Computed values

ordered Sb2Te2.75S0.25 in #6 / PET-OMat-S+D3(BJ) (machine-learned potential) / bulk modulus K: 27 GPa
CdBe2S2Se in #44, ε_[100] = -1.6%, uniaxial / DD-r2SCANH / theoretical E_g^dir: 2.989 eV
SrCaNCl in R-3m / PET-OMAD-S+D3(BJ) (machine-learned potential) / cell volume per atom: 19.5 Å³/atom
ordered CdSe0.2Te0.8 in #160 / PBEsol / cell volume per atom: 32.9 Å³/atom
silicon dioxide in #4, under 4 GPa / PBEsol / cell volume per atom: 13.0 Å³/atom [measured: SiO2 (P3221) at ambient pressure: volume 12.54 Å³/atom (diffraction)]
CdSiF6 in R-3, +1% biaxial strain in the (10-10) plane / SevenNet-0 (machine-learned potential) / strain energy: 0.540 meV atom⁻¹ / ⟨σ_∥⟩ (tension positive): 0.623 GPa
TiPtRu2 intermetallic in #123 / PBEsol / E_form: -0.49 eV per atom
vanadium carbide V4C3 in #12 / r2SCAN / cell volume per atom: 9.9 Å³/atom
ScZnPO in P4/nmm / r2SCAN0 / theoretical band gap: 2.46 eV
potassium yttrium sulfide KYS2 in #166 / PBEsol (remark: doubtful) / c lattice constant: 21.74 Å [measured: a = 4.022, c = 21.856 Å (NaFeO2 type)]
yttrium hypocarbide electride, (0001) in-plane biaxial strain of +1.6%, no out-of-plane cell relaxation / r2SCAN+D3(BJ)-ATM / electronic density of states near the Fermi level (within about 0.2 eV): 0.783 states/eV per atom / average Fermi velocity: 2.141 10⁵ m/s / strain energy: 7.300 meV atom⁻¹ / ⟨σ_∥⟩ (tension positive): 3.101 GPa
A15 V3Pt in Pm-3n, +1.5% uniaxial strain along [110] / HSE06 / theoretical band gap: 0.00 eV [measured: unstrained V3Pt (Pm-3n): band gap 0 eV (a metal, no gap)]
fluorite-type CoSi2 in Fm-3m, -3% uniaxial strain along [111] / r2SCAN / cell volume per atom: 12.3 Å³/atom [measured: unstrained CoSi2 (Fm-3m): volume 12.87 Å³/atom (diffraction)]
beta-tungsten monoboride in #63 / r2SCAN / cell volume per atom: 10.4 Å³/atom [measured: WB (I41/amd): volume 10.27 Å³/atom (diffraction)]
FePTe in #14 / HSE06 / a: 5.994 Å / b-axis length: 5.934 Å / c lattice constant: 5.985 Å / density ρ: 7.302 g/cm^3 / average nearest-neighbor distance: 2.315 Å / conventional unit cell angle β: 113.6 degrees
ordered HgSn0.5Ge0.5As2 in #82 / r2SCAN+rVV10 / E_form: -0.01 eV per atom